Calculated properties

villiaumite (sodium fluoride)
functional: PET-OMat-S (machine-learned potential)
atomic volume: 13 A^3/atom
lab value: volume = 12.44 Å³/atom (303 K, diffraction)

L12 LuAl3
functional: DFT-PBEsol
crystallographic density D_x: 5.964 g/cm^3
average nearest-neighbor distance ⟨d_NN⟩: 2.931 Å
cell length a: 4.146 Å
average Lu-site bond length (12 nearest neighbors): 2.931 Å
lab value: a = 4.187 Å (powder)

L12 AgAu3
functional: PET-OMAD-S (machine-learned potential)
atomic volume: 17 A^3/atom

BaSrMo2O8 in I-4
functional: DFT-PBEsol
static relative permittivity: 10
lab value: BaSrMo2O8 (alloy, I41/a): static permittivity = 10.58 (95% dense, 295 K, dielectric measurement at 5 MHz)

tin disulfide in I-42d
functional: DFT-PBEsol
crystallographic density D_x: 3.680 g/cm^3
average nearest-neighbor distance ⟨d_NN⟩: 2.411 Å
lattice parameter c: 10.02 Å
average Sn-site bond length (4 nearest neighbors): 2.411 Å
lab value: SnS2 (berndtite, P-3m1): density = 4.5 g/cm³ (synthetic)

NaCuSi in P63/mmc
functional: PET-MAD-S 1.6 (machine-learned potential)
atomic volume: 20 A^3/atom

hexagonal niobium diboride
functional: DFT-PBEsol
atomic volume: 9 A^3/atom

cubic rhenium trioxide, 5 GPa
functional: DFT-PBE
electronic density of states near the Fermi level (within about 0.2 eV): 0.211 states/eV per atom
average electron speed at the Fermi level: 8.922 10⁵ m/s

niccolite (nickel arsenide), +1% (11-20) biaxial strain
functional: DFT-PBEsol
cell length a: 3.616 Å
lattice parameter c: 4.991 Å
crystallographic density D_x: 7.941 g/cm^3
average nearest-neighbor distance ⟨d_NN⟩: 2.421 Å
shortest Ni–neighbor distance in the first coordination shell: 2.421 Å
longest center-to-vertex distance in the Ni coordination polyhedron: 2.495 Å
lab value: unstrained NiAs (niccolite, P63/mmc): a = 3.618, c = 5.034 Å (298 K, X-ray diffraction); unstrained NiAs (nickeline, P63/mmc): density = 7.78 g/cm³ (specific gravity)

alpha-germanium telluride, biaxially strained by +2% in the (0001) plane, cell otherwise fixed
functional: DFT-PBE
energy difference ΔE with respect to the unstrained lattice: 6.531 meV/atom
mean biaxial stress (tension positive): 1.951 GPa

wurtzite InN in P63mc, +3.6% uniaxial strain along [11-20]
functional: DFT-PBEsol
atomic volume: 16 A^3/atom
lab value: unstrained InN (P63mc): volume = 15.39 Å³/atom (diffraction)

AuAgLi2 in Fm-3m
functional: DFT-PBEsol
theoretical electronic band gap: 0.0 eV

half-Heusler HfPtGe
functional: GLLB-SC
theoretical electronic band gap: 1.4 eV

delafossite YCuO2 in R-3m
functional: DFT-PBEsol
atomic volume: 15 A^3/atom

antifluorite potassium telluride
functional: DFT-PBEsol
G_H: 7.01 GPa
Young's modulus (Voigt–Reuss–Hill average): 18.07 GPa
C11: 24.13 GPa
C12: 9.42 GPa
C44: 6.78 GPa
isotropic Poisson ratio (VRH): 0.290

LaIn3 in Pm-3m
functional: r²SCAN+rVV10
remark: doubtful
average electron speed at the Fermi level: 6.101 10⁵ m/s